DFT results

## Br5 Li1 Mn1 Rb2 (space group Cmc21, #36)
HSE06 results
maximum absolute local magnetic moment on Mn (atomic-sphere integration): 4.53 Bohr magnetons

## Ac4 Co3 Fe1 O12 (space group P-1, #2)
HSE06 results
remark: In HSE06's run a moment on Co fell from 1.57 to 0.16 μB. In many like cases that we examined, a state that kept its moment lay lower in HSE06, so this gap may be a higher state's, and far off
maximum absolute local magnetic moment on Fe (atomic-sphere integration): 3.96 Bohr magnetons
maximum absolute local magnetic moment on Co (atomic-sphere integration): 3.07 Bohr magnetons
maximum absolute local magnetic moment on O (atomic-sphere integration): 0.11 Bohr magnetons

## Br8 Hg2 K1 Sn1 (space group P-1, #2)
HSE06 results
maximum absolute local magnetic moment on Sn (atomic-sphere integration): 0.23 Bohr magnetons
maximum absolute local magnetic moment on Br (atomic-sphere integration): 0.13 Bohr magnetons

## Ba2 Cr3 O7 Y1 (space group Pmmm, #47)
HSE06 results
maximum absolute local magnetic moment on Cr (atomic-sphere integration): 2.84 Bohr magnetons

## Ca2 Ce1 Na1 O4 (space group I4/mmm, #139)
HSE06 results
maximum absolute local magnetic moment on Ce (atomic-sphere integration): 0.93 Bohr magnetons

## As2 F12 Mn1 (space group I-42d, #122)
HSE06 results
maximum absolute local magnetic moment on Mn (atomic-sphere integration): 4.35 Bohr magnetons

## Br6 K2 Mn1 V1 (space group P21/c, #14)
HSE06 results
maximum absolute local magnetic moment on Mn (atomic-sphere integration): 4.56 Bohr magnetons
maximum absolute local magnetic moment on V (atomic-sphere integration): 2.63 Bohr magnetons

## Ba2 Ca1 Co1 F14 Fe2 (space group C2/c, #15)
HSE06 results
maximum absolute local magnetic moment on Fe (atomic-sphere integration): 4.09 Bohr magnetons
maximum absolute local magnetic moment on Co (atomic-sphere integration): 2.62 Bohr magnetons
maximum absolute local magnetic moment on F (atomic-sphere integration): 0.10 Bohr magnetons

## Ba1 F12 V4 (space group I4/mmm, #139)
HSE06 results
maximum absolute local magnetic moment on V (atomic-sphere integration): 1.91 Bohr magnetons

## Fe1 Mg30 Mn1 O32 (space group Pmmm, #47)
HSE06 results
maximum absolute local magnetic moment on Mn (atomic-sphere integration): 4.20 Bohr magnetons
maximum absolute local magnetic moment on Fe (atomic-sphere integration): 3.45 Bohr magnetons

## Ag2 F8 Fe1 Pb1 (space group P2/m, #10)
HSE06 results
maximum absolute local magnetic moment on Fe (atomic-sphere integration): 4.12 Bohr magnetons
maximum absolute local magnetic moment on Ag (atomic-sphere integration): 0.33 Bohr magnetons
maximum absolute local magnetic moment on F (atomic-sphere integration): 0.12 Bohr magnetons

## PaHSeBr (space group R3m)
HSE06 results
maximum absolute local magnetic moment on Pa (atomic-sphere integration): 0.78 Bohr magnetons

## Fe1 Np1 O8 Sc2 (space group Cmmm, #65)
HSE06 results
maximum absolute local magnetic moment on Fe (atomic-sphere integration): 4.00 Bohr magnetons
maximum absolute local magnetic moment on O (atomic-sphere integration): 0.11 Bohr magnetons

## F6 K1 Li1 Mn2 (space group R3, #146)
HSE06 results
maximum absolute local magnetic moment on Mn (atomic-sphere integration): 4.25 Bohr magnetons

## Ba1 F7 Zn2 (space group P21/c, #14)
HSE06 results
maximum absolute local magnetic moment on Zn (atomic-sphere integration): 0.24 Bohr magnetons
maximum absolute local magnetic moment on F (atomic-sphere integration): 0.18 Bohr magnetons

## Br6 Ca1 Na1 U1 (space group P-31c, #163)
HSE06 results
maximum absolute local magnetic moment on U (atomic-sphere integration): 2.79 Bohr magnetons

## Cl12 Mn5 Na1 (space group C2/m, #12)
HSE06 results
maximum absolute local magnetic moment on Mn (atomic-sphere integration): 4.51 Bohr magnetons

## K4 O17 Si4 U3 (space group C2/m, #12)
HSE06 results
maximum absolute local magnetic moment on U (atomic-sphere integration): 1.67 Bohr magnetons

## Ni1 O4 V1 Zn1 (space group Imma, #74)
HSE06 results
maximum absolute local magnetic moment on Ni (atomic-sphere integration): 1.69 Bohr magnetons
maximum absolute local magnetic moment on V (atomic-sphere integration): 0.82 Bohr magnetons

## CuC2N8·H2O (space group C2/c, #15)
HSE06 results
maximum absolute local magnetic moment on Cu (atomic-sphere integration): 0.74 Bohr magnetons

## Fe1 K2 Li3 O4 (space group P21/c, #14)
HSE06 results
maximum absolute local magnetic moment on Fe (atomic-sphere integration): 3.74 Bohr magnetons
maximum absolute local magnetic moment on O (atomic-sphere integration): 0.20 Bohr magnetons

## Fe4O5F3 (space group Pc)
HSE06 results
maximum absolute local magnetic moment on Fe (atomic-sphere integration): 3.97 Bohr magnetons
maximum absolute local magnetic moment on O (atomic-sphere integration): 0.11 Bohr magnetons

## LiBa3IrO6 (space group C2/c)
HSE06 results
maximum absolute local magnetic moment on Ir (atomic-sphere integration): 0.89 Bohr magnetons
maximum absolute local magnetic moment on O (atomic-sphere integration): 0.19 Bohr magnetons

## Rb2NaNiBr6 (space group R-3m)
HSE06 results
maximum absolute local magnetic moment on Ni (atomic-sphere integration): 1.49 Bohr magnetons

## Mg1 O12 P3 Ti2 (space group R-3c, #167)
HSE06 results
maximum absolute local magnetic moment on Ti (atomic-sphere integration): 0.36 Bohr magnetons

## Ni9 O10 (space group P-1, #2)
HSE06 results
maximum absolute local magnetic moment on Ni (atomic-sphere integration): 1.68 Bohr magnetons

## CuCrO4 (space group Imma)
HSE06 results
maximum absolute local magnetic moment on Cu (atomic-sphere integration): 0.76 Bohr magnetons

## Ba2 Ir1 O6 Th1 (space group Fm-3m, #225)
HSE06 results
maximum absolute local magnetic moment on Ir (atomic-sphere integration): 0.53 Bohr magnetons

## Ba1 F9 Mn2 Tl3 (space group P-3m1, #164)
HSE06 results
maximum absolute local magnetic moment on Mn (atomic-sphere integration): 4.20 Bohr magnetons

## Ba2PdOsO6 (space group C2/m)
HSE06 results
maximum absolute local magnetic moment on Os (atomic-sphere integration): 0.87 Bohr magnetons
maximum absolute local magnetic moment on O (atomic-sphere integration): 0.20 Bohr magnetons

## Ca3 O12 Si3 V2 (space group P-1, #2)
HSE06 results
maximum absolute local magnetic moment on V (atomic-sphere integration): 1.56 Bohr magnetons

## Co4 O9 Ta2 (space group P-3c1, #165)
HSE06 results
maximum absolute local magnetic moment on Co (atomic-sphere integration): 2.61 Bohr magnetons
observed: ordered moment = 2.04 μB (single crystal, for Co, single-crystal neutron diffraction at 15 K)